Simulation summary

Formula & Symmetry & Case & Theory & Result & experiment \\
\hline
C24H10F24N10Rh2 & P-1 & at 0.5 GPa & rVV10 & cell volume per atom 11.6 Å³ per atom & C24H10F24N10Rh2 (P-1) at ambient pressure: volume = 12.58 Å³/atom (100 K, diffraction) \\
orthorhombic Na2ZnBr4 & Cmmm & (001) plane strained biaxially by +2% & PET-MAD-S 1.6 (machine-learned potential) & strain energy per atom 2.294 meV atom⁻¹; mean in-plane stress σ_∥ (positive = tensile) 0.634 GPa & - \\
C6H16Al2Cl4N2 & P-1 & at 1.5 GPa & r²SCAN+D3(BJ) & unit-cell parameter a 6.467 Å; lattice parameter b 7.029 Å; cell parameter along the c axis 7.804 Å; crystallographic density D_x 1.698 g/cm³; ⟨d_NN⟩ 1.307 Å; shortest Cl nearest-neighbour distance 2.108 Å & - \\
rhombohedral MgZn6Te7 & R3m & - & PET-OMat-S (machine-learned potential) & elastic constant C44 14.86 GPa; Voigt-Reuss-Hill Poisson ratio ν_VRH 0.306; longitudinal wave velocity of the polycrystalline aggregate 3.490 km s⁻¹; transverse sound velocity v_t of the polycrystalline aggregate 1.844 km s⁻¹; Debye temperature derived from elastic moduli 196.9 K & - \\
Ni2B & I4/mcm & -0.5% uniaxial strain along [001] & AM05 & density of states N(E) averaged over approximately E_F ± 0.2 eV 0.623 states/eV per atom & - \\
Ni2Ir2GeSi & P4/mmm & - & r2SCAN & density of states N(E) averaged over approximately E_F ± 0.4 eV 0.618 states/eV per atom & - \\
orthorhombic InGa2Al2P5 & Imm2 & - & r2SCAN & cell volume per atom 21.3 Å³ per atom & - \\
RbLiWO4 & P63 & - & HSE06 & crystallographic density D_x 4.305 g/cm³; ⟨d_NN⟩ 1.959 Å; unit-cell parameter a 5.608 Å; cell parameter along the c axis 9.640 Å; avg. NN distance at the W site (4 neighbors) 1.771 Å & - \\